Calculated properties

## triclinic Sn$_{2}$WZrSe$_{3}$S$_{5}$ in P1
DFT-PBEsol results
remark: doubtful: the cells may differ in a second way, such as a distortion that only some of them made, so their differences needn't come from the stated change
maximum zone-centre vibrational frequency of the computational cell: 371.4 1/cm

## cubic ZnNiAuHf in F-43m
SCAN results
formation energy per atom: -0.5 eV/atom

## monoclinic In$_{3}$AlGa$_{2}$P$_{5}$Bi in Cm
DFT-r2SCAN results
average volume per atom: 25 Å³ per atom

## tetragonal SnZnAuCuSe$_{4}$ in I-4
DFT-PBEsol results
formation energy per atom: -0.3 eV/atom

## Ba2Al2O5 in C2/m
DFT-r2SCAN results
mass density: 5.341 g cm⁻³
mean nearest-neighbor separation: 1.999 Å
lattice parameter a: 10.39 Å
unit-cell edge length b: 3.838 Å
lattice parameter c: 6.505 Å
conventional unit-cell parameter β: 101.7 deg

## In2Ga3P4Sb in R3m, +1.6% biaxial strain in the (0001) plane
PBE0 results
computed smallest direct gap: 0.948 eV
strain-induced change in total energy: 5.832 meV atom⁻¹
average in-plane stress (tensile positive): 2.381 GPa

## Ba2ZnTe2F2 in P-4m2, +1.12% shear strain between [001] and [100]
DFT-PBEsol results
computed bandgap energy: 1.5 eV

## triclinic Ge$_{4}$As$_{3}$PSe$_{4}$ in P1
HSE06+D3(BJ) results
computed bandgap energy: 1.0 eV

## monoclinic TaWNb$_{2}$C$_{4}$ in Cm
SOGGA11 results
formation energy per atom: -0.4 eV/atom

## trigonal SnZrSSe$_{3}$ in P3m1, at 1.5 GPa
rVV10 results
remark: without LO-TO splitting
highest optical phonon frequency at Γ: 291 1/cm

## BaSr3In4N4 in I4mm
r2SCAN+SOC results
average volume per atom: 22 Å³ per atom

## Gd2ScInO in P4/mmm
DFT-PBEsol results
remark: not the ground state
elastic constant C$_{33}$: 158.8 GPa
elastic constant C$_{44}$: 61.07 GPa
highest spin magnetic moment among all atomic sites: 6.832 μB
Poisson's ratio (Voigt–Reuss–Hill average): 0.260
speed of sound (longitudinal, polycrystalline): 4.413 km/s
polycrystalline shear wave velocity: 2.513 km/s

## cubic AuCu$_{3}$N in Pm-3m
DFT-r2SCAN results
average volume per atom: 12 Å³ per atom

## hexagonal AlYO$_{3}$ in P6$_{3}$cm
DFT-PBEsol results
mean high-frequency relative permittivity: 3.839
isotropically averaged refractive index n(λ → ∞): 1.959
birefringence Δn (n$_{e}$ − n$_{o}$): -0.044
experiment: AlYO3 (Pnma): refractive index = 1.97 (mean index), size of the birefringence = 0.017 (single crystal, at 589 nm); AlYO3 (orthorhombic distorted perovskite (Pbnm), Pnma): electronic permittivity = 3.625 (single crystal, along b, 300 K, spectroscopic ellipsometry)

## trigonal PdTe$_{2}$ in P-3m1, [11-20] axis strained uniaxially by +1%
DFT-r2SCAN results
lattice parameter a: 4.069 Å
lattice parameter c: 5.236 Å
mass density: 7.947 g cm⁻³
mean nearest-neighbor separation: 2.720 Å
minimum first-shell distance around Te: 2.720 Å
maximum first-shell Te–neighbour separation r$_{max}$: 2.724 Å
experiment: unstrained PdTe2 (Cd(OH)2 (C6) type, P-3m1): density = 8.3 g/cm³ (single crystal, X-ray density); unstrained PdTe2 (trigonal 1T (CdI2 type), P-3m1): a = 4.037 Å (single crystal, X-ray diffraction)

## fluorite-type Al$_{2}$Pt in Fm-3m, [001] axis strained uniaxially by -1.2%
DFT-HSE06 results
average volume per atom: 17 Å³ per atom
experiment: unstrained Al2Pt (Fm-3m): volume = 17.20 Å³/atom (diffraction)

## tetragonal NiCu$_{5}$Pt$_{2}$ in I4/mmm, (100) biaxial strain, ε = +1%
DFT-PBEsol results
average volume per atom: 12 Å³ per atom

## tetragonal Mn$_{2}$OSe in I-42d
mTASK results
remark: not the ground state
total magnetic moment per atom: 2.5 μ_B/atom

## tetragonal SnPd$_{2}$Ca in P4/mmm
DFT-r2SCAN results
lattice parameter a: 4.706 Å
lattice parameter c: 3.447 Å
mass density: 8.083 g cm⁻³
mean nearest-neighbor separation: 2.917 Å

## monoclinic ordered SnPbSTe$_{0.5}$Se$_{0.5}$ in Pm
r2SCAN+rVV10 results
average volume per atom: 29 Å³ per atom

## tetragonal GaAg$_{2}$BSe$_{4}$ in I-4
PET-OMAD-S (machine-learned potential) results
elastic constant C$_{44}$: 16.16 GPa
maximum zone-centre vibrational frequency of the computational cell: 535.2 1/cm
Poisson's ratio (Voigt–Reuss–Hill average): 0.382
speed of sound (longitudinal, polycrystalline): 3.895 km/s
polycrystalline shear wave velocity: 1.703 km/s
Debye characteristic temperature from elastic data: 206.2 K

## Mg2GeO4 in Imma
DFT-r2SCAN results
computed smallest direct gap: 3.942 eV
experiment: Mg2GeO4 (spinel, Fd-3m): optical gap = 5.1 eV (film, spectroscopic ellipsometry)

## cubic CoIrMnGe in F-43m, at 12 GPa
WC results
total magnetic moment per atom: 1.3 μ_B/atom

## Ta4W4TiRu in P-1
PET-OMat-S (machine-learned potential) results
formation energy per atom: -0.1 eV/atom